DFT results

Crystal, Symmetry, Case, experimental value, Theory, Remark, Result
rhombohedral silver bismuth selenide, -, "+3% [0001] uniaxial strain, lateral dimensions fixed", unstrained AgBiSe2 (P-3m1): band gap = 0.6 eV (at an unstated temperature), HSE06@PBE, -, computed bandgap energy 0.9 eV
alpha-silicon nitride, -, -, -, SevenNet-l3i5 (machine-learned potential), -, frequency of the lowest Γ-point optical mode (negative values denote imaginary frequencies) 186.2 cm^-1
Mo3NbS8, "Imm2, orthorhombic", +2.4% biaxial (010) strain at constant perpendicular cell length, -, PBE+D3(BJ), -, strain energy per atom 16.32 meV per atom; mean in-plane normal stress in the tension-positive convention 5.913 GPa
K3Sb, P63/mmc, -, volume = 42.02 Å³/atom (diffraction), LDA, -, average volume per atom 39 Å³ per atom
ordered Mg0.25Cd0.25Zn0.5Se, "Pm, monoclinic", (001) plane strained biaxially by -0.8%, -, GGA-PBE, -, average volume per atom 26 Å³ per atom
coccinite (mercuric iodide), -, (001) plane strained biaxially by -1.2%, -, PBE+D3(BJ), -, lattice strain perpendicular to the (001) planes 1.681 %
ordered ZrGe0.5Si0.5O4, "I-4, tetragonal", uniaxially strained by -3% along [100], -, HSE06@PBE, -, "computed direct gap Eg,dir 6.518 eV"
σ-AlTa2, -, uniaxially strained by +1% along [110], -, GGA-PBE, -, electronic DOS in a window of about ±0.4 eV centered on the Fermi energy 0.625 states/eV per atom
MnP2V, "P-3m1, trigonal", -, -, PET-OMat-S (machine-learned potential), -, average volume per atom 13 Å³ per atom
InGa2AlO6, R3, "+2.4% biaxial strain in the (0001) plane, other dimensions held", -, GGA-PBE, doubtful, hole effective mass (harmonic mean over directions) 1.724 m₀
W3MoS4Te4, P3m1, -2% biaxial strain in the (0001) plane, -, PBE0, -, computed bandgap energy 0.9 eV
zinc sulphate, "F-43m, cubic", -, -, GGA-PBEsol, doubtful, hole effective mass (harmonic mean over directions) 6.047 m₀
Ta2W3, "Fmmm, orthorhombic", (010) plane strained biaxially by -1.2%, -, GGA-PBEsol, -, longest Ta bond length in the first coordination shell 2.792 Å; lattice strain perpendicular to the (010) planes 1.226 %
ordered Cs0.5Rb0.5ScSe2, "C2/m, monoclinic", uniaxially strained by -0.5% along [001], -, LDA, doubtful, electron band mass 0.62 m₀
CdO4Pb3, -, "isolated sheet, strained +1.6% along both in-plane axes", -, GGA-PBEsol, doubtful, valence band maximum below the vacuum level 4.1 eV
Dy2Fe3Ga2Ge3, Ibam, -, -, GGA-PBE, -, a-axis length 9.747 Å; unit-cell parameter b 12.22 Å; c-axis length 5.518 Å
Pb3Se2Te, "C2/m, monoclinic", (001) plane strained biaxially by +1%, -, LDA, -, a-axis length 19.18 Å; unit-cell parameter b 4.396 Å; c-axis length 8.643 Å; volumetric mass density 8.522 g cm⁻³; average nearest-neighbor distance 3.046 Å; shortest bond length from Te to its first coordination sphere 3.156 Å
nickel arsenide, "Cmc21, orthorhombic", -, "a = 10.857, b = 6.268, c = 5.034 Å (diffraction, on the paper's own axes); NiAs (niccolite, P63/mmc): density = 7.57 g/cm³ (273 K)", GGA-PBEsol, -, a-axis length 10.79 Å; unit-cell parameter b 6.223 Å; c-axis length 4.956 Å; volumetric mass density 8.002 g cm⁻³; average nearest-neighbor distance 2.386 Å; shortest interatomic distance involving Ni 2.384 Å
GeHfO8Zr2, "Amm2, orthorhombic", -, -, r²SCAN+rVV10, doubtful: it includes the strain energy of another functional's geometry, formation energy -3.3 eV per atom
HfO4Sn, "Cmmm, orthorhombic", (100) plane strained biaxially by +1.6%, -, GGA-PBE, -, static dielectric constant κ 20
BiSbSeTe2, -, "sheet, +2% biaxial strain in its plane", -, GGA-PBE, -, valence band maximum below the vacuum level 5.3 eV
NbReS6W, -, "isolated sheet, uniaxial strain εyy = -1%, y in-plane and ⊥ shortest lattice vector", -, PET-MAD-S 1.6+D3(BJ) (machine-learned potential), -, strain energy per atom 0.884 meV per atom; uniaxial stress as force per unit width (positive for tension) -1.021 N/m
FeNO2Sr, "P4/mmm, tetragonal", -, -, GGA-PBEsol, -, volumetric mass density 5.732 g cm⁻³; average nearest-neighbor distance 2.026 Å; a-axis length 3.934 Å; c-axis length 3.546 Å; mean distance between the nitrogen site and the 2 closest atoms 1.773 Å
ordered HfGe0.5Si0.5O4, "I-4, tetragonal", -, -, GGA-PBE, -, computed bandgap energy 4.4 eV
InGaSe2, -, "sheet, +2.25% biaxial strain in its plane", -, LDA, without LO-TO splitting, maximum zone-center phonon frequency (no LO-TO splitting) 264 cm^-1
O4SiTe, "Cmmm, orthorhombic", at 15 gigapascals, -, GGA-PBE, -, longest O bond length in the first coordination shell 1.844 Å; volumetric change -6.660 %
ReS4Sn, "P3m1, trigonal", at 1 gigapascals, -, vdW-DF2, -, electronic DOS in a window of about ±0.2 eV centered on the Fermi energy 0.434 states/eV per atom; spin polarization near the Fermi level 70.32 %; largest on-site spin moment 0.737 μB
ordered Rb0.5K0.5AsF6, "P-1, triclinic", -, -, MACE-MPA-0 (machine-learned potential), -, average volume per atom 17 Å³ per atom
ordered CsCl0.5Br0.5, "P4mm, tetragonal", -, -, GGA-PBE, -, frequency of the lowest Γ-point optical mode (negative values denote imaginary frequencies) 11.83 cm^-1
HfZr2N3, C2/m, -3% uniaxial strain along [001], -, TPSS, -, electronic DOS in a window of about ±0.4 eV centered on the Fermi energy 0.312 states/eV per atom
ordered Hf0.25Zr0.75O2, "P-4m2, tetragonal", -, -, LDA, -, "computed direct gap Eg,dir 3.849 eV"
chalcopyrite AgGaS2, I-42d, started as I-42d, volume = 21.15 Å³/atom (diffraction), WC, -, average volume per atom 21 Å³ per atom